{"formula": "NiGa₅", "sg": "I4/mcm", "case": "Cu dopant on a Ni site, 1 in 4", "xc": "r2SCAN", "lattice parameter a [angstrom]": 6.286, "cell length c [angstrom]": 9.684, "average distance from the dopant site to its 10 nearest neighbors [angstrom]": 2.609, "atomic volume change ΔΩ/Ω_0 [%]": 1.367}
{"formula": "La₂YP₂", "sg": "P4/mbm", "xc": "vdW-DF-cx", "N(E) within ~0.4 eV of E_F [states/eV per atom]": 0.796}
{"formula": "WPd3", "sg": "Fmmm", "xc": "LDA (VWN)", "calculated E_gap [eV]": 0.00}
{"formula": "In₂S₃ (diindium trisulfide)", "sg": "R3̄c", "case": "(101̄0) face, 5.7 Å film", "xc": "r²SCAN+D4", "E_surf [J/m²]": 0.50}
{"formula": "LiCl", "sg": "P42/mnm", "xc": "MACE-MPA-0 (machine-learned potential)", "V/N [Å^3/atom]": 22.4, "experimental value": "LiCl (Fm-3m): volume = 17.00 Å³/atom (diffraction)"}
{"formula": "KCr3O8", "sg": "P-1", "case": "neutral Cr vacancy (6-fold site), 36-atom cell", "xc": "PBEsol", "remark": "doubtful: it relaxed to a cell whose proportions differ from the given one's by over 8%", "total magnetic moment per cell [μB]": 3, "maximum local spin moment [μB]": 1.190}
{"formula": "AgAu₅Cu₁₀", "sg": "Immm", "xc": "PET-MAD-S 1.6 (machine-learned potential)", "formation energy from the elements [eV/atom]": -0.01}
{"formula": "MgCdHg2Se4", "sg": "P3m1", "case": "neutral Li interstitial, 32-atom cell, from the pure elements", "xc": "r2SCAN", "formation energy [eV]": -0.75}